Simulation summary

Task: estimate the DFT (r2SCAN) result for LaCrO3 in R-3c (remark: not the ground state).
Answer: largest spin moment on one atom 2.786 μB
Experiment gives LaCrO3 (Pnma) an ordered moment of 2.8 μB (powder, for Cr, neutron diffraction).

Q: What does DFT (PBEsol) give for a neutral vacant hydrogen site (VH) in Sc2CrH6 (scandium chromium hydride) in Fm-3m (periodic cell with 36 atoms) (remark: doubtful: the result may have an error that comes from the set-up or the analysis)?
A: The largest spin moment on one atom is 0.121 μB.

Q: What does DFT (LDA) give for a neutral vacant tin site (VSn) in intermetallic Rb4Zn2PbSn in Amm2 (periodic cell with 32 atoms)?
A: The largest spin moment on one atom is 0.000 μB.

Task: estimate the DFT (r2SCAN) result for K5CoPoO2 in P4/mmm.
Answer: largest spin moment on one atom 1.754 μB

Task: estimate the DFT (r2SCAN) result for a (100)-oriented surface of InCrO3 (indium chromium oxide) in Pnma (5.4-Å-thick slab) (remark: not the ground state).
Answer: largest spin moment on one atom 2.458 μB

Q: What does DFT (r2SCAN) give for IrIn2BiO8 (iridium indium bismuth oxide) in Cmmm (remark: not the ground state)?
A: The largest spin moment on one atom is 0.944 μB.

Q: What does DFT (PBEsol) give for a (001)-oriented surface of protactinium tetrachloride in I4_1/amd (13.1-Å-thick slab)?
A: The largest spin moment on one atom is 0.975 μB.

Task: estimate the HISS result for a (11-20) film of GdCuO2 (gadolinium copper oxide) (slab thickness of about 7 Å, indexed in the ordered cell, Gd atoms nearest the surface replaced with La).
Answer: largest spin moment on one atom 6.908 μB

Q: What does DFT (PBEsol) give for CeCrS3 in Pnma?
A: The largest spin moment on one atom is 2.573 μB.

Q: What does r2SCAN+rVV10 give for Ag2CrGaF8 (silver chromium gallium fluoride) in Cmmm?
A: The largest spin moment on one atom is 2.518 μB.

Task: estimate the hybrid DFT (HSE06) result for a (001)-oriented surface of orthorhombic perovskite VScO3 (10.0-Å-thick slab).
Answer: largest spin moment on one atom 1.615 μB

Task: estimate the DFT (r2SCAN) result for rhodium incorporated on the titanium sublattice (RhTi) in anatase titanium dioxide in I4_1/amd (sublattice concentration 1/10) (remark: doubtful: the run may have ended in a false, metastable or unconverged electronic or spin state).
Answer: largest spin moment on one atom 0.552 μB

Task: estimate the DFT (r2SCAN) result for a (10-10)-oriented surface of manganese selenide in P6_3mc (14.3-Å-thick slab) (remark: not the ground state).
Answer: largest spin moment on one atom 4.495 μB

Task: estimate the hybrid DFT (HSE06) result for a (10-10) film of KCoCl3 (potassium cobalt chloride) (around 12 Å in thickness, indices relative to the ordered structure's axes).
Answer: largest spin moment on one atom 2.669 μB

Task: estimate the DFT (PBEsol) result for tellurium incorporated on the niobium sublattice (TeNb) in fergusonite gadolinium niobate (sublattice concentration 1/4).
Answer: largest spin moment on one atom 6.880 μB

Task: estimate the HSE06+D3(BJ) result for a sheet of Sn2VS5Se in Cm (2L).
Answer: largest spin moment on one atom 1.163 μB